compound, symmetry, theory, enthalpy of formation [eV atom⁻¹], observed
tetragonal Th3Si2, P4/mbm, r2SCAN0, -0.8, formation enthalpy = -279.6 kJ/mol (298 K)
UN, Fm-3m, revPBE+D3, -1.3, "formation enthalpy = -290.8 kJ/mol (298.15 K, National Bureau of Standards selected thermochemical value)"
α-As2Te3, C2/m, PBE+D3, 0.0, "formation enthalpy = -37.7 kJ/mol (monoclinic, 298.15 K)"
rhombohedral Na2SrGeS4, R3c, OFR2, -1.3, -
L21 Ni2HfGa, -, optB88-vdW, -0.5, -
orthorhombic Rb(H2SeO3)(HSeO3), P212121, revPBE+D3, -1.0, -
D03 Fe3Ga, -, optB88-vdW, -0.1, -
K2CuNbS4, Fddd, rev-vdW-DF2, -1.1, -